DFT results

LDA run on 2H-TaSe2, -0.8% uniaxial strain along [1-100] finished: electronic density of states near the Fermi level (within about 0.2 eV) = 0.835 states/eV per atom
HSE06 run on MgSnN2 (I-42d) finished: calculated band gap E_g = 2.19 eV [measured: MgSnN2 (alloy, Fm-3m): band gap = 2.3 eV]